With PBE+D3(BJ), we obtain for WMoSe$_4$ [#187] (uniaxially strained by -2.25% along [0001]) a length of lattice vector a of 3.285 Å, a unit-cell edge length c of 12.47 Å, a mass density of 8.489 g/cc, a mean nearest-neighbour distance of 2.529 Å, a minimum first-shell distance around Mo of 2.525 Å and a longest center-to-vertex distance in the Mo coordination polyhedron of 2.525 Å.
In the lab, CdSb (Pbca) shows a = 6.47 Å (300 K, on the paper's own axes). In the lab, unstrained CdSb (Pbca) shows a density of 6.92 g/cm³ (300 K). With LDA, we obtain for cadmium antimonide [#61] (biaxial ε$_∥$ = -1.5%, (001) plane) a length of lattice vector a of 6.292 Å, a unit-cell edge length b of 8.036 Å, a unit-cell edge length c of 8.582 Å, a mass density of 7.170 g/cc, a mean nearest-neighbour distance of 2.757 Å and a minimum first-shell distance around Cd of 2.757 Å.
Calculations on GaAlB$_2$N$_4$ [#156] with PBEsol yield a length of lattice vector a of 2.855 Å, a unit-cell edge length c of 18.95 Å, a mass density of 4.328 g/cc and a mean nearest-neighbour distance of 1.674 Å.
Calculations on CoAuSi$_4$ [#166] with PBE yield a length of lattice vector a of 3.910 Å, a unit-cell edge length c of 20.86 Å, a mass density of 6.640 g/cc, a mean nearest-neighbour distance of 2.357 Å, a minimum first-shell distance around Co of 2.282 Å and a longest center-to-vertex distance in the Co coordination polyhedron of 2.371 Å.
With r2SCAN, we obtain for SnWO$_5$ [#26] a length of lattice vector a of 3.437 Å, a unit-cell edge length b of 11.82 Å, a unit-cell edge length c of 5.436 Å, a mass density of 5.752 g/cc, a mean nearest-neighbour distance of 1.845 Å and a minimum first-shell distance around O of 1.707 Å.
Measurements on ScAg (Pm-3m) find a = 3.412 Å (experimental lattice constant quoted from earlier work). With PBEsol, we obtain for B2 ScAg [Pm-3m] a length of lattice vector a of 3.382 Å, a mass density of 6.559 g/cc and a mean nearest-neighbour distance of 2.929 Å.
Calculations on MnIrSi [#62] with PBE yield a length of lattice vector a of 6.040 Å, a unit-cell edge length b of 3.859 Å and a unit-cell edge length c of 7.243 Å.
With PBEsol, we obtain for TiTaSi$_2$ [#25] a length of lattice vector a of 3.516 Å, a unit-cell edge length b of 3.772 Å, a unit-cell edge length c of 4.496 Å, a mass density of 7.936 g/cc and a mean nearest-neighbour distance of 2.586 Å.